Simulation summary

rutile germanium dioxide in P4_2/mnm, tetragonal, +4.5% shear strain between [001] and [110] by GGA-PBEsol => frequency of the lowest Γ-point optical mode (negative values denote imaginary frequencies) 147.3 cm^-1, average electronic part of the relative permittivity 4.475, zero-frequency electronic refractive index (directional average) 2.115; vs measured: unstrained GeO2 (P42/mnm): electronic permittivity 4.1 (in the basal plane); unstrained GeO2 (tetragonal, rutile, P42/mnm): refractive index 2.05
Co4GeSi in P4/mmm by MS0 (remark: doubtful) => formation energy per atom 0.00 eV/atom
HfSn2O6 in P-31m, +1.2% uniaxial strain along [0001] by HSE06 hybrid DFT => calculated bandgap energy 4.90 eV
AlBGaInSb4 in I-4, tetragonal by r2SCAN meta-GGA (remark: doubtful) => average electronic part of the relative permittivity 13.95, zero-frequency electronic refractive index (directional average) 3.735
BIn3N2P2 in P3m1, trigonal by GGA-PBEsol => frequency of the lowest Γ-point optical mode (negative values denote imaginary frequencies) 35.20 cm^-1
InMg2Rh3 in Cmmm, orthorhombic by GGA-PBEsol => frequency of the lowest Γ-point optical mode (negative values denote imaginary frequencies) 79.40 cm^-1
VP in P-6m2 by LAK (remark: doubtful: the average over energy may be far from the value at the Fermi level itself, and can even change the other way) => DOS near E_F (about ±0.4 eV) 0.413 states/eV per atom
MnO4Pt in I4_1md, tetragonal by GGA-PBEsol (remark: not the ground state) => formation energy per atom -1.14 eV/atom